DFT results

Zn3CdTe4 (space group R3m, no. 160), +1.5% uniaxial strain along [11-20]
functional: r²SCAN
remark: without LO-TO splitting
highest optical phonon frequency at Γ: 191 cm-1

Sn2C (space group I-4m2, no. 119)
functional: r²SCAN
mass density: 6.284 g/cm^3
mean distance to the closest neighbouring atom: 2.367 Å
unit cell dimension a: 3.466 Å
unit-cell parameter c: 21.94 Å
d_avg (Sn site to first-shell neighbours): 2.564 Å

AlGa2N2P (space group Imm2, no. 44), +1.5% biaxial strain in the (100) plane
functional: HSE06
longest Ga bond length in the first coordination shell: 2.026 Å
lattice strain perpendicular to the (100) planes: -0.751 %

platinum diboride (PtB2) (space group Pmmn, no. 59)
functional: TM
E_f: 0.2 eV per atom

RuNiLaSi2 (space group I-4m2, no. 119), on the lattice of LaNiRuGe2
functional: r²SCAN
remark: without LO-TO splitting
highest optical phonon frequency at Γ: 367 cm-1

Al2BNP2 (space group Cm, no. 8)
functional: vdW-DF2
V/N: 15 Å³ per atom

yttrium pentaphosphide (YP5) (space group P2_1/m, no. 11), -1.6% uniaxial strain along [010]
functional: PBEsol
remark: without LO-TO splitting
highest optical phonon frequency at Γ: 499 cm-1

PtVS2Se2 (space group P3m1, no. 156)
functional: r2SCAN-L
average DOS within approximately ±0.2 eV of the Fermi level: 0.412 states/eV per atom
spin polarization near the Fermi level: 73.69 %
largest atomic spin magnetic moment: 1.325 μ_B

NbO (space group Pm-3m)
functional: N12
remark: without LO-TO splitting
highest optical phonon frequency at Γ: 551 cm-1

plumbic oxide (PbO2) (space group I4_1/amd, no. 141), -3% biaxial strain in the (100) plane
functional: PET-MAD-S 1.6 (machine-learned potential)
lowest optical-branch frequency at the BZ center (negative for an imaginary mode): 92.50 cm-1

Pt2Nb (space group Immm, no. 71)
functional: optB88-vdW
V/N: 16 Å³ per atom
experiment: volume = 15.60 Å³/atom (diffraction)

BiAlSe2 (space group C2/c, no. 15), on the lattice of AlBiS2
functional: MACE-MPA-0 (machine-learned potential)
highest phonon frequency at q = 0 for the cell used in the calculation: 387.3 cm-1

Ge3Se5O (space group P1, no. 1)
functional: DD-RSH-CAM
calculated E_gap: 2.2 eV

Ta4Nb2V (space group Cmmm)
functional: PBEsol
longitudinal acoustic velocity (polycrystalline average): 4.545 km/s
transverse elastic wave velocity in the polycrystal: 2.072 km/s
θD^el: 269.0 K

La2O3 (space group R-3)
functional: M05
calculated E_gap: 5.9 eV
experiment: La2O3 (P-3m1): band gap = 5.4 eV (single crystal, optical absorption edge)

NiTa (space group P4/nmm)
functional: r²SCAN
mass density: 13.96 g/cm^3
mean distance to the closest neighbouring atom: 2.571 Å
unit cell dimension a: 3.141 Å
unit-cell parameter c: 5.780 Å
avg. NN distance at the Ta site (10 neighbors): 2.762 Å

Mo2MnVPt4 (space group Cmmm)
functional: r²SCAN
remark: doubtful
V/N: 15 Å³ per atom

magnesium gallium oxide (MgGa2O4) (space group Cmcm, no. 63)
functional: MACE-MPA-0+D3(BJ) (machine-learned potential)
θD^el: 618.3 K

CuNiSn4 (space group R-3m)
functional: PET-OMat-S (machine-learned potential)
lowest optical-branch frequency at the BZ center (negative for an imaginary mode): 59.58 cm-1

Ta5Fe (space group P4/mmm)
functional: r²SCAN
magnetic moment: 0.1 μ_B/atom

AuRb2H5 (space group I4mm, no. 107), +3.6% biaxial strain in the (001) plane
functional: HSE06
lowest optical-branch frequency at the BZ center (negative for an imaginary mode): 56.56 cm-1

MgZnTe2 (space group P-4m2), +2.4% uniaxial strain along [001], other dimensions held
functional: PET-MAD-S 1.6 (machine-learned potential)
E(ε) − E(0): 3.293 meV/atom
uniaxial stress σ (positive in tension): 1.398 GPa

CaAs2O6 (space group P-31m)
functional: RPA@r2SCAN
E_f: -2.1 eV per atom

HfMnO3 (space group R-3, no. 148), on the lattice of MnPtO3
functional: SCAN
calculated E_gap: 2.9 eV